Benchmark for LaNi2P2 (I4/mmm)

Resistivity at 300 K: calculated: DFT (r2SCAN) 32.72 μΩ cm; DFT (PBEsol) 23.23 μΩ cm | measured: 152 μΩ cm (polycrystal, 300 K, four-probe ac)
Lattice constant c: calculated: DFT (PBEsol) 9.503 Å; DFT (r2SCAN) 9.698 Å; DFT (PBE) 9.652 Å | measured: 9.632 Å (295 K, X-ray diffraction); 9.604 Å (295 K, X-ray diffraction); 9.647 Å (room-temperature powder XRD)
Volume: calculated: PET-OMAD-S (machine-learned potential) 14.92 Å³/atom; hybrid DFT (HSE06) 15.1 Å³/atom; DFT (PBE) 15.52 Å³/atom; RPBE 15.93 Å³/atom; r2SCAN+SOC 15.44 Å³/atom; SevenNet-l3i5 (machine-learned potential) 15.46 Å³/atom; BEEF-vdW 15.58 Å³/atom; DFT (LDA) 14.65 Å³/atom; WC 15.07 Å³/atom; MS0 15.17 Å³/atom; DFT (PBEsol) 14.92 Å³/atom; SCAN 15.31 Å³/atom; r2SCAN+rVV10 15.27 Å³/atom; DFT (r2SCAN) 15.49 Å³/atom | measured: 15.47 Å³/atom (diffraction)